Computed values

AlN (aluminum nitride) (-1.6% biaxial strain in the (10-10) plane) was studied in PBEsol, where its volume equals 10.2 Å³ per atom. In experiments on unstrained AlN (P63mc), the volume is 10.43 Å³/atom (diffraction).
Within PBEsol, ordered TiSi0.5Sn0.5 (No. 187) is found to have a density of 5.883 g/cm³, a mean distance to the nearest neighbour of 2.678 Å, a lattice constant a of 3.067 Å, a lattice constant c of 8.404 Å and a mean distance from the Sn site to its 6 nearest neighbours of 2.895 Å.
monoclinic ZrO2 (P21/c) (+1.6% biaxial strain in the (010) plane) was studied in PBEsol, where its volume equals 11.8 Å³ per atom. Experiment gives unstrained ZrO2 (P21/c) a volume of 11.74 Å³/atom (diffraction).
1T-chromium diselenide (+1.5% biaxial strain in the (0001) plane) was studied in rev-vdW-DF2, where its net magnetic moment equals 0.74 μB per atom.
Within PBE, Si3C5 (No. 215) (-1.5% biaxial strain in the (001) plane) is found to have a lowest optical phonon at the zone centre (negative if imaginary) of 379.0 cm⁻¹.
Within MACE-MPA-0 (machine-learned potential), K2Zn6O7 (No. 136) is found to have a formation energy of -1.53 eV per atom.
Within PBEsol, In2GaAlO6 (R3) is found to have a formation energy of -2.06 eV per atom.
Within LDA, a sheet of Sn2W2S4Te3Se (remark: doubtful: it includes the strain energy of another functional's geometry) is found to have a formation energy of -0.18 eV per atom.
TiSn3O8 (No. 71) (-3% uniaxial strain along [100]) was studied in PBE (remark: without LO-TO splitting), where its highest zone-center phonon frequency equals 725 cm⁻¹.
In2ScGaO6 (No. 187) was studied in PBE (remark: doubtful: it includes the strain energy of another functional's geometry), where its formation energy equals -2.06 eV per atom.
Within PBE, rutile NbO2 (P42/mnm) is found to have a density of 5.779 g/cm³, a mean distance to the nearest neighbour of 2.029 Å, a lattice constant a of 4.959 Å, a lattice constant c of 2.919 Å and a mean distance from the Nb site to its 6 nearest neighbours of 2.061 Å. Experiment gives it a density of 5.9 g/cm³ (rutile type) and a = 4.84 Å (rutile).
Within PBE+U, CsBeCrF6 (No. 11) is found to have a lattice constant a of 6.785 Å, a lattice constant b of 5.240 Å, a lattice constant c of 8.555 Å and a β of the conventional cell of 109.2 °.